According to r2SCAN, MgBeSiO4 [No. 7] has a formation energy of -3.0 eV/atom.
At the r2SCAN level, AlPO4 [No. 1] shows a volume of 13 Å^3/atom. In experiments on AlPO4 (P3221), the volume is 12.88 Å³/atom (298 K, diffraction).
According to r²SCAN+rVV10, InSiPS2 [No. 11] has a total magnetic moment per atom of 0.0 μB per atom.
According to r²SCAN+rVV10, SnMoN [No. 2] has a formation energy of -0.3 eV/atom.
According to PBEsol, the (1 1 2) face of Ni6PtGa [No. 123] has a work function Φ of 5.2 eV.
According to r2SCAN, m-GaTe has a volumetric mass density of 5.10 g/cc, a decomposition energy (negative if stable) of -95 meV atom⁻¹ and a cohesive energy of 3.00 eV/atom. In the lab, GaTe (C2/m) shows a density of 5.44 g/cm³ (monoclinic).
According to r2SCAN, LiTi3CN3 [Pm-3m] has a calculated band-gap energy of 0.0 eV.
According to HSE06, Na4CdO3 [No. 119] has a calculated band-gap energy of 2.6 eV.
According to r²SCAN+DMFT at 600 K, paramagnetic, La3Mn2N6 [No. 139] (double counting: following, bands: r2scan, kelvin: 600) has a DMFT spectral gap in the paramagnetic state of 0.0 eV, a long-lived local magnetic moment (DMFT) of 2.19 μ_B and an instantaneous local moment from dynamical mean-field theory of 2.69 μ_B.
At the r2SCAN level, BaCa2O3 [No. 164] shows a formation energy of -3.0 eV/atom.
At the r2SCAN level, Ca21Ta10Te41 [C2/m] (no spin) shows a formation energy of -1.3 eV/atom.
At the r2SCAN level, Nb7Sb8Te6 [No. 229] (remark: the magnetic order is undecided) shows a maximum local magnetic moment of 0.21 μ_B, a magnetization of 0.01 T, a magnitude of the spin polarization at the Fermi level of 14 % and a FM stabilisation energy against the most favourable competing order of 3 meV per magnetic atom.
According to r2SCAN, the (100) surface of B2O3 [Imm2] has a surface energy of 0.5 J/m2. In experiments on B2O3 (phase not stated), the mean surface energy is 0.096 J/m² (solid).
At the r2SCAN level, NiMo2N3 [No. 194] shows a volumetric mass density of 8.39 g/cc, a decomposition energy (negative if stable) of 64 meV atom⁻¹, a cohesive energy of 5.42 eV/atom and a density of states at the Fermi level of 0.34 per eV per atom.
At the r2SCAN level, CaPd5C3 [No. 2] shows a calculated band-gap energy of 0.0 eV.
At the r2SCAN level, Cu2Sb-type MnAlGe [P4/nmm] shows a compression modulus of 110 GPa.
At the r²SCAN+U level, MgFe2Al2HfV2O12 [P1] shows a formation energy of -2.7 eV/atom.
At the r2SCAN level, Be3SiO4 [No. 21] shows a formation energy of -2.6 eV/atom.
According to r2SCAN, Au2Hf2O5 [Pmn21] has a formation energy of -2.5 eV/atom.
At the r2SCAN level, V12Cu3Ga4AlN4 [No. 146] shows a volume of 11 Å^3/atom.
At the r²SCAN+U level, V5O8 [No. 9] shows a total magnetic moment per atom of 0.7 μB per atom.
According to r²SCAN+rVV10, GeSbBr8 [No. 2] has a formation energy of -0.6 eV/atom.
At the r2SCAN level, Nb5Pd [No. 65] shows a compression modulus of 185 GPa.
At the r2SCAN level, Ti4Mn5Al [No. 83] shows a shear modulus of elasticity of 40 GPa and a modulus of elasticity in tension of 98 GPa.
According to r²SCAN+U, BaPbCr2O5 [P21] has a volume of 15 Å^3/atom.
According to r2SCAN, TiMo2In [No. 225] has a total magnetic moment per atom of 0.6 μB per atom.
At the r2SCAN level, ZrW [No. 227] shows a volume of 20 Å^3/atom.
At the r²SCAN+rVV10 level, Bi2ZrSnS6 [No. 36] shows a volumetric mass density of 5.28 g/cc, a decomposition energy (negative if stable) of 33 meV atom⁻¹ and a cohesive energy of 4.14 eV/atom.
According to r²SCAN+U, Ru2VO6 [No. 14] has a total magnetic moment per atom of 0.0 μB per atom.
At the r2SCAN level, InMoO [No. 147] shows a volumetric mass density of 7.57 g/cc, a decomposition energy (negative if stable) of 69 meV atom⁻¹, a cohesive energy of 4.63 eV/atom and a density of states at the Fermi level of 0.31 per eV per atom.
According to r2SCAN, the (10-12) surface of BaAuAs [P63/mmc] has a surface energy of 0.6 J/m2.
At the r2SCAN level, Mn4Rh3Pt [No. 123] shows a volume of 14 Å^3/atom.